Relaxed structures from a DFT study of Co on In's site in ZnInGaO4 (R3m); ordered model

They can include metastable forms, forms that only their symmetry keeps from distorting, and reference structures, such as a clean host or a free molecule. Many lattices were held, and may come from another functional.

A supercell with the defect (1 Co, 9 Ga, 8 In, 36 O and 9 Zn atoms, charge +1, net moment 1 μB), relaxed in r2SCAN:
63
Lattice="-4.9757 -8.6182 0 -9.9514 0 0 3.3171 -3.8303 -8.603" pbc="T T T"
O -1.683 -10.496 -8.091
O -0.01 -7.659 -8.054
O -4.955 -4.827 -8.092
O -1.663 -4.797 -8.054
O 1.637 -4.799 -8.065
O -8.299 -10.536 -8.04
O -4.946 -10.519 -8.042
O -3.335 -7.67 -7.995
O -6.607 -7.641 -8.042
O -6.629 -3.829 -6.245
Ga -11.614 -10.564 -6.099
Ga -8.302 -10.54 -6.064
Ga -4.961 -10.536 -6.061
O -6.632 -9.576 -6.077
Ga -9.96 -7.659 -6.076
Ga -6.628 -7.649 -6.061
O -1.66 -6.706 -6.088
Ga -8.268 -4.775 -6.091
Ga -5.003 -4.779 -6.099
Ga -1.66 -4.798 -6.077
O -9.982 -9.592 -6.043
O -3.288 -9.593 -6.001
Ga -3.315 -7.66 -6.044
O -8.294 -6.685 -6.044
O -4.975 -6.672 -5.999
O -3.345 -3.851 -6.044
O 0.016 -3.843 -6.043
O -9.951 -7.663 -4.119
O -6.639 -7.654 -4.087
O -3.316 -7.661 -4.102
O -1.66 -4.788 -4.119
O -8.1 -4.676 -4.078
O -5.18 -4.658 -4.066
O -6.625 -2.159 -4.066
O -3.323 -1.919 -4.096
O 0.004 -1.923 -4.088
In -13.25 -9.607 -3.068
In -9.969 -9.606 -3.067
In -8.285 -6.673 -3.069
In -4.992 -6.672 -3.067
In -9.921 -3.839 -3.07
Co -6.633 -3.83 -3.052
In -3.351 -3.832 -3.066
In -6.633 -9.576 -3.011
In -11.607 -6.703 -3.049
O -6.643 -5.505 -2.064
O -8.09 -3.002 -2.065
O -11.607 -8.644 -2.017
O -8.311 -8.607 -1.99
O -4.96 -8.61 -1.989
O -9.931 -5.734 -1.996
O -3.337 -5.732 -2.016
O -5.173 -2.989 -2.045
O -1.657 -2.895 -1.99
Zn -6.635 -5.7 -0.062
Zn -8.254 -2.896 -0.064
Zn -11.609 -8.624 -0.033
Zn -8.296 -8.613 -0.018
Zn -4.977 -8.618 -0.011
Zn -9.942 -5.739 0
Zn -3.322 -5.741 -0.033
Zn -5.014 -2.895 -0.025
Zn -1.656 -2.877 -0.017

A supercell with the defect (1 Co, 25 Ga, 24 In, 100 O and 25 Zn atoms, charge +1, net moment 1 μB), relaxed in r2SCAN:
175
Lattice="-8.2929 -4.7879 8.603 0 9.5758 8.603 -8.2929 4.7879 -8.603" pbc="T T T"
O -8.293 4.788 -6.223
Ga -9.921 3.848 -6.095
Ga -6.665 3.848 -6.095
Ga -8.293 6.668 -6.095
O -9.743 3.951 -4.065
O -6.842 3.951 -4.065
O -8.293 6.462 -4.064
In -13.264 1.918 -3.064
In -3.322 1.918 -3.064
In -9.931 1.958 -3.062
In -6.654 1.958 -3.062
In -11.563 4.784 -3.062
In -5.022 4.784 -3.062
In -9.924 7.622 -3.062
In -6.661 7.622 -3.063
In -8.293 10.528 -3.064
Co -8.293 4.788 -3.043
O -8.293 3.118 -2.051
O -9.74 5.623 -2.051
O -6.846 5.623 -2.051
O -11.585 2.887 -2.003
O -5 2.887 -2.003
O -8.293 8.589 -2.003
Zn -9.953 0.009 -0.004
Zn -6.633 0.009 -0.004
Zn -11.612 2.872 -0.014
Zn -8.293 2.916 -0.037
Zn -4.974 2.872 -0.014
Zn -13.262 5.74 -0.004
Zn -9.914 5.724 -0.036
Zn -6.671 5.724 -0.037
Zn -3.324 5.74 -0.004
Zn -11.601 8.615 -0.004
Zn -8.293 8.621 -0.014
Zn -4.984 8.615 -0.004
O -9.933 1.939 0.537
O -6.653 1.939 0.537
O -11.58 4.792 0.537
O -5.005 4.792 0.537
O -9.94 7.633 0.537
O -6.645 7.633 0.537
O -13.276 1.911 0.57
O -3.31 1.911 0.57
O -8.293 4.788 0.593
O -8.293 10.542 0.569
Ga -11.62 -0.955 2.528
Ga -8.293 -0.951 2.527
Ga -4.965 -0.955 2.528
O -9.961 0.009 2.505
O -6.625 0.009 2.505
Ga -13.283 1.907 2.539
Ga -9.951 1.921 2.529
Ga -6.634 1.921 2.529
Ga -3.302 1.907 2.539
O -11.622 2.866 2.507
O -8.293 2.871 2.533
O -4.963 2.866 2.507
Ga -14.93 4.778 2.528
Ga -11.605 4.786 2.529
Ga -4.98 4.786 2.529
Ga -1.655 4.778 2.528
O -13.266 5.733 2.505
O -9.953 5.747 2.533
O -6.632 5.747 2.533
O -3.319 5.733 2.505
Ga -13.263 7.658 2.527
Ga -9.947 7.658 2.529
Ga -6.638 7.658 2.529
Ga -3.323 7.658 2.527
O -11.598 8.623 2.505
O -8.293 8.633 2.508
O -4.987 8.622 2.505
Ga -11.602 10.542 2.528
Ga -4.983 10.542 2.528
Ga -8.293 10.551 2.539
O -13.305 -0.014 2.572
O -3.28 -0.014 2.572
O -14.958 2.848 2.573
O -1.627 2.848 2.572
Ga -8.293 4.788 2.558
O -9.945 11.531 2.572
O -6.64 11.531 2.572
O -11.637 -0.951 4.481
O -4.949 -0.951 4.481
O -8.293 -0.947 4.478
O -13.285 1.905 4.505
O -9.963 1.916 4.491
O -6.622 1.916 4.491
O -3.3 1.905 4.505
O -14.935 4.761 4.481
O -11.615 4.777 4.491
O -8.293 4.788 4.503
O -4.97 4.777 4.491
O -1.65 4.761 4.481
O -13.26 7.656 4.478
O -9.945 7.671 4.491
O -6.64 7.671 4.491
O -3.326 7.656 4.478
O -11.591 10.554 4.481
O -8.293 10.554 4.505
O -4.994 10.554 4.481
In -8.293 -2.87 5.54
In -14.925 8.617 5.54
In -1.66 8.617 5.54
In -9.964 0.003 5.555
In -6.621 0.003 5.555
In -11.616 2.869 5.577
In -8.293 2.869 5.567
In -4.969 2.869 5.577
In -13.272 5.733 5.555
In -9.955 5.748 5.567
In -6.631 5.748 5.567
In -3.314 5.733 5.555
In -11.6 8.628 5.555
In -8.293 8.626 5.577
In -4.985 8.628 5.555
O -9.961 -1.915 6.602
O -6.624 -1.915 6.602
O -11.655 0.943 6.622
O -8.293 0.948 6.624
O -4.931 0.943 6.622
O -13.303 3.799 6.622
O -9.957 3.827 6.628
O -6.629 3.827 6.628
O -3.282 3.799 6.622
O -14.931 6.694 6.602
O -11.618 6.708 6.624
O -8.293 6.709 6.628
O -4.967 6.708 6.624
O -1.654 6.694 6.602
O -13.263 9.584 6.602
O -9.941 9.622 6.622
O -6.644 9.622 6.622
O -3.322 9.584 6.602
Zn -9.951 -1.92 8.568
Zn -6.635 -1.92 8.568
Zn -8.293 0.946 8.599
Zn -9.953 3.829 8.601
Zn -6.632 3.829 8.601
Zn -14.931 6.706 8.568
Zn -11.62 6.709 8.599
Zn -8.293 6.706 8.601
Zn -4.966 6.709 8.599
Zn -1.654 6.706 8.568
Zn -13.273 9.578 8.568
Zn -3.312 9.578 8.568
O -8.293 -2.856 9.137
O -14.913 8.61 9.137
O -1.672 8.61 9.137
O -9.959 -0.02 9.165
O -6.626 -0.02 9.165
O -11.618 2.868 9.16
O -8.293 2.864 9.156
O -4.968 2.868 9.16
O -13.29 5.749 9.165
O -9.959 5.75 9.156
O -6.627 5.75 9.156
O -3.295 5.749 9.165
O -11.623 8.635 9.165
O -8.293 8.627 9.16
O -4.962 8.636 9.165
O -8.293 0.951 11.11
Ga -8.293 2.871 11.124
O -9.955 3.828 11.109
O -6.63 3.828 11.109
Ga -9.952 5.746 11.124
Ga -6.633 5.746 11.124
O -11.616 6.707 11.11
O -8.293 6.708 11.109
O -4.97 6.707 11.11
O -8.293 2.869 13.075
O -9.955 5.747 13.075
O -6.631 5.747 13.075
O -8.293 4.788 15.208
Zn -8.293 4.788 17.18

A supercell with the defect (1 Co, 9 Ga, 8 In, 36 O and 9 Zn atoms, charge +1, net moment 1 μB), relaxed in HSE06:
63
Lattice="-4.9688 -8.6062 0 -9.9376 0 0 3.3125 -3.825 -8.6122" pbc="T T T"
O -1.677 -10.484 -8.097
O -0.008 -7.648 -8.055
O -4.949 -4.815 -8.096
O -1.659 -4.788 -8.055
O 1.64 -4.789 -8.07
O -8.286 -10.52 -8.042
O -4.942 -10.505 -8.042
O -3.328 -7.657 -7.995
O -6.6 -7.632 -8.042
O -6.618 -3.822 -6.233
Ga -11.597 -10.548 -6.112
Ga -8.291 -10.525 -6.068
Ga -4.954 -10.521 -6.065
O -6.624 -9.562 -6.072
Ga -9.945 -7.647 -6.081
Ga -6.62 -7.637 -6.065
O -1.656 -6.694 -6.086
Ga -8.254 -4.766 -6.103
Ga -4.995 -4.77 -6.112
Ga -1.657 -4.79 -6.081
O -9.969 -9.578 -6.043
O -3.281 -9.582 -6.006
Ga -3.309 -7.648 -6.048
O -8.282 -6.67 -6.044
O -4.97 -6.659 -6.004
O -3.341 -3.845 -6.044
O 0.021 -3.838 -6.044
O -9.935 -7.651 -4.123
O -3.312 -7.65 -4.108
O -6.629 -7.64 -4.09
O -1.655 -4.779 -4.123
O -8.083 -4.666 -4.074
O -5.171 -4.653 -4.062
O -6.616 -2.153 -4.063
O -3.321 -1.918 -4.097
O 0.007 -1.921 -4.091
In -13.23 -9.591 -3.077
In -9.954 -9.589 -3.078
In -11.589 -6.692 -3.063
In -8.272 -6.664 -3.079
In -4.983 -6.662 -3.077
In -9.907 -3.832 -3.079
Co -6.622 -3.823 -3.065
In -3.343 -3.827 -3.078
In -6.623 -9.562 -3.026
O -6.631 -5.499 -2.08
O -8.079 -2.994 -2.08
O -5.166 -2.984 -2.063
O -11.588 -8.629 -2.034
O -8.297 -8.595 -2.006
O -4.953 -8.597 -2.008
O -9.914 -5.724 -2.014
O -3.329 -5.722 -2.034
O -1.654 -2.888 -2.005
Zn -6.628 -5.691 -0.063
Zn -8.243 -2.892 -0.064
Zn -11.591 -8.61 -0.042
Zn -8.283 -8.6 -0.025
Zn -4.968 -8.605 -0.023
Zn -9.928 -5.731 -0.008
Zn -3.315 -5.732 -0.042
Zn -5.006 -2.889 -0.027
Zn -1.653 -2.871 -0.025

A supercell with the defect (1 Co, 9 Ga, 8 In, 36 O and 9 Zn atoms, charge +1, net moment 1 μB), relaxed in PBEsol:
63
Lattice="-4.9748 -8.6167 0 -9.9497 0 0 3.3166 -3.8296 -8.5971" pbc="T T T"
O -1.683 -10.49 -8.09
O -0.009 -7.656 -8.053
O -4.952 -4.828 -8.091
O -1.661 -4.794 -8.053
O 1.636 -4.798 -8.06
O -8.298 -10.534 -8.04
O -4.942 -10.516 -8.042
O -3.334 -7.667 -7.993
O -6.603 -7.636 -8.042
O -6.625 -3.826 -6.262
Ga -11.611 -10.56 -6.095
Ga -8.299 -10.537 -6.062
Ga -4.957 -10.533 -6.06
O -6.628 -9.573 -6.082
Ga -9.957 -7.656 -6.074
Ga -6.625 -7.645 -6.059
O -1.659 -6.704 -6.087
Ga -8.265 -4.773 -6.082
Ga -5 -4.777 -6.096
Ga -1.659 -4.796 -6.075
O -9.98 -9.589 -6.039
O -3.285 -9.591 -5.993
Ga -3.313 -7.658 -6.039
O -8.29 -6.683 -6.038
O -4.973 -6.668 -5.991
O -3.344 -3.849 -6.041
O 0.017 -3.84 -6.037
O -9.949 -7.662 -4.116
O -6.634 -7.654 -4.083
O -3.316 -7.66 -4.097
O -1.661 -4.785 -4.116
O -8.087 -4.668 -4.073
O -5.194 -4.643 -4.06
O -6.62 -2.176 -4.061
O -3.314 -1.914 -4.096
O 0.005 -1.919 -4.083
In -13.244 -9.607 -3.066
In -9.967 -9.609 -3.067
In -11.605 -6.7 -3.05
In -8.282 -6.667 -3.068
In -4.993 -6.666 -3.066
In -9.916 -3.84 -3.07
In -3.355 -3.828 -3.066
In -6.63 -9.572 -3.002
Co -6.631 -3.829 -3.048
O -6.645 -5.493 -2.067
O -8.08 -3.009 -2.068
O -11.605 -8.642 -2.017
O -8.31 -8.604 -1.99
O -4.956 -8.606 -1.985
O -9.932 -5.734 -1.993
O -3.337 -5.73 -2.017
O -5.175 -2.989 -2.047
O -1.656 -2.895 -1.99
Zn -6.633 -5.694 -0.071
Zn -8.249 -2.895 -0.073
Zn -11.606 -8.622 -0.035
Zn -8.293 -8.611 -0.021
Zn -4.975 -8.615 -0.009
Zn -9.939 -5.737 -0.001
Zn -3.322 -5.738 -0.035
Zn -5.013 -2.893 -0.036
Zn -1.655 -2.874 -0.02
